{"formula": "NaCdHBr2", "sg": "Pmmm", "xc": "MACE-MPA-0 (machine-learned potential)", "volume [Å³/atom]": 23.0}
{"formula": "B1 CdTe", "xc": "PBE+D3(BJ)", "volume [Å³/atom]": 27.4, "experimental value": "CdTe (F-43m): volume = 34.01 Å³/atom (diffraction)"}
{"formula": "K3Sb", "sg": "P63/mmc", "case": "under 1.5 GPa pressure", "xc": "r²SCAN", "volume [Å³/atom]": 39.2, "experimental value": "K3Sb (P63/mmc) at ambient pressure: volume = 42.02 Å³/atom (diffraction)"}
{"formula": "CuSn3O4", "sg": "P4mm", "case": "+1% biaxial strain parallel to (001)", "xc": "rev-vdW-DF2", "volume [Å³/atom]": 16.9}
{"formula": "LiScFe2O4", "sg": "P4/mmm", "case": "under 8 GPa pressure", "xc": "GGA-PBE", "volume [Å³/atom]": 9.6}
{"formula": "WRuO4", "sg": "P-421m", "xc": "PET-OMat-S (machine-learned potential)", "volume [Å³/atom]": 11.3}
{"formula": "hcp Ru", "sg": "P63/mmc", "case": "+1.5% biaxial strain in the (0001) plane", "xc": "optB86b-vdW", "volume [Å³/atom]": 13.8, "experimental value": "unstrained Ru (P63/mmc): volume = 13.55 Å³/atom (diffraction)"}
{"formula": "TiSiO4", "sg": "Ima2", "case": "under 3 GPa pressure", "xc": "GGA-PBE", "volume [Å³/atom]": 17.4}
{"formula": "low cristobalite (SiO2)", "case": "-0.5% [001] uniaxial strain", "xc": "MACE-MPA-0+D3(BJ) (machine-learned potential)", "volume [Å³/atom]": 13.9, "experimental value": "unstrained SiO2 (P41212): volume = 14.36 Å³/atom (301 K, diffraction)"}
{"formula": "Li3In", "sg": "Fm-3m", "case": "+3% uniaxial strain along [110]", "xc": "SevenNet-0 (machine-learned potential)", "volume [Å³/atom]": 18.6}
{"formula": "CdAs2O6", "sg": "P-31m", "case": "+2% biaxial strain parallel to (0001)", "xc": "GGA-PBEsol", "volume [Å³/atom]": 11.5, "experimental value": "unstrained CdAs2O6 (P-31m): volume = 10.91 Å³/atom (293 K, diffraction)"}
{"formula": "YP2", "sg": "P6/mmm", "xc": "PET-MAD-S 1.6 (machine-learned potential)", "volume [Å³/atom]": 18.6}